Calculated properties

* PtPdNi5 (Imm2), on the lattice of CoPdNi5: r²SCAN net moment 0.62 μB per atom
* RhCoNaF<sub>6</sub> (P312): r²SCAN net moment 0.33 μB per atom
* Ni<sub>3</sub>IrV<sub>3</sub>Si<sub>5</sub> (R3m): r²SCAN net moment 0.18 μB per atom
* InTiSc<sub>2</sub>O<sub>6</sub> (R3), at 2 GPa: LAK net moment 0.10 μB per atom
* Zn<sub>2</sub>MnSrBaAs<sub>2</sub>O<sub>2</sub> (I4mm): GGA-PBEsol net moment 0.50 μB per atom
* MnSn<sub>2</sub> (manganese distannide) (I4/mcm): GGA-PBEsol net moment 0.69 μB per atom
* Ta<sub>2</sub>NiCl<sub>12</sub> (P-1), -2.4% uniaxial strain parallel to [100]: LDA net moment 0.13 μB per atom
* La2NiAlO6 (R-3): TASK net moment 0.10 μB per atom
* TiNaSe<sub>2</sub> (C2/c): HSE net moment 0.25 μB per atom
* InMn<sub>2</sub>W (P4/mmm): PBEsol+SOC net moment 0.20 μB per atom
* TaCo (P4/nmm): r²SCAN net moment 0.63 μB per atom
* SnFeAg<sub>2</sub>S<sub>4</sub> (Fmm2): HSEsol net moment 0.00 μB per atom
* InCuAl<sub>2</sub>O<sub>5</sub> (P3m1): HSE (remark: doubtful: the k-mesh, or the interpolation on it, may be too coarse) net moment 0.01 μB per atom
* Ni<sub>5</sub>PdFe<sub>3</sub>Mn (Pmm2): LDA net moment 1.22 μB per atom
* IrGdCa<sub>2</sub> (Cmcm): rVV10+U net moment 1.81 μB per atom
* Ni<sub>2</sub>MnZr<sub>2</sub> (Immm): r²SCAN net moment 0.63 μB per atom
* Ni<sub>2</sub>MnHf<sub>2</sub> (Immm): SCAN net moment 0.74 μB per atom
* D019 Mn3Ga (P63/mmc): HSE net moment 3.16 μB per atom [lab value: saturation moment per atom 0.015 μB (Ni3Sn type (D0_19), 0 K, from saturation magnetization)]
* Pt<sub>6</sub>CrMo (P4/mmm): GGA-PBEsol net moment 0.53 μB per atom
* Zn<sub>6</sub>Mn (Cmmm): LDA net moment 0.35 μB per atom
* MnAl (manganese aluminum) (P4/mmm), +3% uniaxial strain parallel to [110]: OFR2 (remark: doubtful: the cell isn't fully relaxed) net moment 1.20 μB per atom
* InAl<sub>2</sub>Co<sub>4</sub>Mn (Pmmm): r2SCAN+rVV10 (remark: doubtful) net moment 0.61 μB per atom
* hcp cobalt metal, -1.6% uniaxial strain parallel to [1-100]: TM net moment 1.61 μB per atom [lab value: unstrained Co (P63/mmc): saturation moment per atom 1.715 μB (extrapolated to 0 K)]
* Pd<sub>2</sub>PuSi<sub>2</sub> (I4/mmm), +2.4% biaxial strain parallel to (110): r²SCAN net moment 0.00 μB per atom
* FeCo2Ge (P4/mmm), +0.8% biaxial strain in the (001) plane: GGA-PBEsol net moment 1.32 μB per atom [lab value: unstrained FeCo2Ge (full-Heusler, Fm-3m): saturation moment per atom 1.435 μB]
* MnCdSSe (Pmm2), alternating spin-up and spin-down (010) planes: r²SCAN net moment 0.00 μB per atom
* CsCoCl<sub>3</sub> (cesium trichlorocobaltate(II)) (P6<sub>3</sub>/mmc), +2.25% biaxial strain parallel to (0001): TPSS net moment 0.60 μB per atom
* Fe<sub>3</sub>Ta (Fm-3m): PBEsol+SOC net moment 1.26 μB per atom
* CoRh<sub>3</sub> (Pm-3m), +0.75% uniaxial strain parallel to [110]: GGA-PBEsol net moment 0.69 μB per atom
* L12 Ni3Fe (Pm-3m), +4.5% biaxial strain in the (111) plane, other dimensions held: rMS-RPBEl net moment 1.32 μB per atom [lab value: unstrained Ni3Fe (Cu3Au type, Pm-3m): saturation moment per atom 1.2 μB (ordered, approximate)]
* Ni<sub>10</sub>RhCo (I4/mmm): GGA-PBEsol net moment 0.75 μB per atom
* PdAgCo<sub>2</sub> (P2<sub>1</sub>/m): HSE net moment 1.11 μB per atom